Calculated properties

## α-MoO3 (Pnma, #62), sheet, number of layers: 2
vdW-DF-cx results
ionization potential: 8.27 eV
measured: MoO3 (Pnma): ionisation energy = 9.5 eV

## WS2 (P63/mmc, #194), sheet, number of layers: 5
DFT (LDA) results
ionization potential: 5.30 eV
measured: WS2 (R3m): ionisation energy = 5.74 eV (film, 1 layer)

## Sn3SSe5 (Cm, #8), sheet, number of layers: 2
DFT (LDA) results
remark: doubtful
ionization potential: 6.07 eV

## BiSnSbTe4 (R3m, #160), sheet, layer number N = 1
DFT-HSE06 results
remark: doubtful
ionization potential: 5.21 eV

## SnSeS (110) (Imma, #74), film 8.0 angstroms in thickness
DFT-PBE results
ionization potential: 5.78 eV

## BaNCSCl (010) (P21/m, #11), film 4.6 angstroms in thickness
HSE06@PBE results
ionization potential: 7.17 eV

## Al2O3 (11-20) (R-3, #148), film 7.2 angstroms in thickness
PBE0@PBE results
ionization potential: 8.99 eV

## BiSb3Se3Te3, neutral Se vacancy (next to 1 Bi and 5 Sb) in a sheet, 20-atom cell
DFT-PBEsol results
remark: doubtful
ionization potential: 4.38 eV